Calculated properties

- ScPtZn in No. 63: rMS-RPBEl DOS within ~0.2 eV of EF 0.483 states/eV per atom
- KLaTl2I6 in No. 146: GGA-PBEsol compression modulus 11 GPa
- YNi2P2 in No. 164, lattice parameters set to ScNi2P2 values: HSE calculated energy gap 0.0 eV
- Ti2IClBr4 in No. 6: HSE06+D3(BJ) calculated energy gap 1.5 eV
- SnO2 in I-42d: r²SCAN mean atomic volume 22 Å³ per atom [experiment: SnO2 (P42/mnm): volume 11.92 Å³/atom (diffraction)]
- Co4NiPtGa6 in No. 139: GGA-PBEsol mean atomic volume 12 Å³ per atom
- WRhCu2 in No. 123: HISS (remark: doubtful: it relaxed to a cell whose proportions differ from the given one's by over 8%) DOS within ~0.2 eV of EF 0.736 states/eV per atom, avg. Fermi velocity vF 4.252 10⁵ m/s
- Cu2TiF6 in No. 162: LDA+U calculated energy gap 1.9 eV